formula	symmetry	system	method	result	experiment
Ga5Mn2	P4/mbm	-	r²SCAN	density of states within about 0.4 eV of the Fermi energy 0.335 states/eV per atom; spin polarisation near the Fermi level 12.70 %; maximum spin magnetic moment on a single atom 2.770 Bohr magnetons	ordered moment 1.777 μB (for Mn, neutron diffraction)
AlNb2Zr	P4/mmm	-	OFR2	density of states within about 0.4 eV of the Fermi energy 0.944 states/eV per atom	-
NbTa5Hf2C8	R3m	Hf-site Zr (Zr_Hf) (site 2 of 2), 25% Zr doping	r²SCAN	density of states within about 0.4 eV of the Fermi energy 0.273 states/eV per atom	-
AlZnNi4	C2/m	Ni-site Co (Co_Ni) (next to 3 Al, 7 Ni and 2 Zn), site fraction 1/24	r²SCAN	lattice parameter a 8.398 Å; b-axis length 2.596 Å; unit-cell edge length c 6.786 Å; average distance from the dopant site to its 12 nearest neighbors 2.522 Å; volume change per atom 0.329 %	-